Calculated properties

Compound; Symmetry; Method; Remark; Mean atomic volume [Å3/atom]; measured
orthorhombic lutetium(III) telluride; Fddd; DFT (PBEsol); -; 32; -
monoclinic ordered Sr0.5Ca0.5ZnSn; C2/m; vdW-DF3-opt1; -; 25; -
orthorhombic bismuth indate; Pna21; r2SCAN meta-GGA; -; 14; volume = 13.99 Å³/atom (diffraction)
tetragonal Hf3Zn2; P4/mmm; DFT (PBEsol); -; 18; -
orthorhombic ordered Sn0.5Si0.5O2; Pmmm; r2SCAN meta-GGA; -; 10; -
orthorhombic Al10CoNi3Ti2; Amm2; EAM (force field); doubtful: it relaxed to a cell whose proportions differ from the given one's by over 8%; 16; -
HfRhAs; P-62m; r2SCAN+D3(BJ)-ATM; -; 16; -
hexagonal indium(I) selenide; P63/mmc; DFT (PBEsol); -; 27; -
orthorhombic Al2InPdRh2Zr3; Amm2; DFT-LDA; -; 17; -
BaCuSbSe3; P21/m; r2SCAN meta-GGA; -; 27; -
Y8Si3Ge5O28; P1; DFT (PBEsol); -; 13; -
2H-silicon carbide; -; vdW-DF3-opt1; -; 10; volume = 10.34 Å³/atom (diffraction)
hR24-tungsten triboride; -; SevenNet-0 (machine-learned potential); -; 9; -
monoclinic Ca3MgO12; C2; r2SCAN meta-GGA; -; 11; -
tetragonal CrNi2Rh; P4/mmm; r2SCAN meta-GGA; doubtful; 12; -
KNa2GaH6; Fm-3m; HSE12s; -; 14; -
orthorhombic ordered Zr0.25Ti0.75Ni2; Immm; DFT (PBEsol); -; 12; -
tetragonal Co2Cr2NbV3; I4mm; r2SCAN meta-GGA; doubtful; 13; -
tetragonal Co2N2Sr; I4/mcm; vdW-DF3-opt1; -; 15; -
hexagonal Ag6CaLa2; P6/mmm; r2SCAN meta-GGA; -; 24; -
rhombohedral lutetium oxide; R-3c; DFT (PBEsol); -; 13; Lu2O3 (I213): volume = 14.02 Å³/atom (diffraction)
trigonal AlGeO3; P-31m; MACE-MPA-0 (machine-learned potential); -; 12; -
triclinic NbO10V3; P1; HSE06 hybrid DFT; doubtful: it relaxed to a cell whose proportions differ from the given one's by over 8%; 13; -
rhombohedral AlCa4Ga2; R-3m; DFT (PBEsol); -; 27; -
monoclinic LaO6Sr2Ta; C2/m; DFT (PBEsol); -; 15; -
A15 Cr3Rh; -; PET-OMat-S (machine-learned potential); -; 12; -
PdAu; Pmma; DFT (PBEsol); -; 16; -
tetragonal Al2CuNi2Pt; P4mm; MACE-MPA-0 (machine-learned potential); -; 13; -
tetragonal In6LaRh4; I-42m; r2SCAN meta-GGA; -; 22; -
orthorhombic La3NiPt2Sn2Zn; Amm2; DFT (PBEsol); -; 22; -
cubic ordered In0.25Ga0.75Se; Pm-3m; MACE-MPA-0 (machine-learned potential); -; 23; -
monoclinic gallium tantalate; C2/m; r2SCAN meta-GGA; -; 13; -